Computed values

HgIn$_{2}$S$_{4}$ (mercury indium sulfide) [I$\bar{4}$, #82] by AM05 (remark: doubtful: it includes the strain energy of another functional's geometry) -> formation energy per atom -0.42 eV per atom
BaLi$_{4}$MgSi$_{2}$ [Pmm2, #25] by DFT-PBEsol -> formation energy per atom -0.21 eV per atom
Mo$_{3}$Te$_{8}$Ti [P$\bar{6}$m2, #187] by PET-OMat-S (machine-learned potential) (remark: doubtful: it includes the strain energy of another functional's geometry) -> formation energy per atom -0.34 eV per atom
CdSnTe$_{2}$ [P4mm, #99] by DFT-PBE (remark: doubtful: it includes the strain energy of another functional's geometry) -> formation energy per atom -0.06 eV per atom
CdMnSe$_{2}$ [R$\bar{3}$m, #166] by DFT-PBE -> formation energy per atom -0.42 eV per atom
CdPbSSe [P3m1, #156] by MACE-MPA-0 (machine-learned potential) -> formation energy per atom -0.51 eV per atom
GeSi$_{5}$ [Cmc2$_{1}$, #36] by SevenNet-l3i5 (machine-learned potential) -> formation energy per atom 0.12 eV per atom
Co$_{3}$Fe$_{2}$Ni$_{6}$Pt [Pm, #6] by optB88-vdW (remark: doubtful: it includes the strain energy of another functional's geometry) -> formation energy per atom -0.03 eV per atom
AlMg$_{2}$Mn$_{3}$S$_{8}$ [R$\bar{3}$m, #166] by SevenNet-0 (machine-learned potential) -> formation energy per atom -0.87 eV per atom
C$_{2}$GaMgSc [P$\bar{4}$m2, #115] by SevenNet-0 (machine-learned potential) -> formation energy per atom 0.37 eV per atom
BiFe$_{2}$LaO$_{6}$ [R32, #155], FM by DFT-PBEsol -> formation energy per atom -1.88 eV per atom
Hg2AsCl [R3m] by revPBE+D3(BJ) -> formation energy per atom -0.08 eV per atom
Al$_{8}$Cu$_{3}$Ru [C2, #5] by DFT-PBEsol -> formation energy per atom -0.24 eV per atom
Fe$_{4}$Rh [R$\bar{3}$m, #166] by DFT-PBEsol -> formation energy per atom 0.13 eV per atom
LiAlO2 [P3m1] by LAK (remark: doubtful: it includes the strain energy of another functional's geometry) -> formation energy per atom -2.74 eV per atom [experiment: LiAlO2 (P41212): formation enthalpy = -1190 kJ/mol, or -3.08 eV/atom (298 K, Kubaschewski's thermochemical tables)]
HfCoAs [Pnma] by DFT-PBE -> formation energy per atom -0.81 eV per atom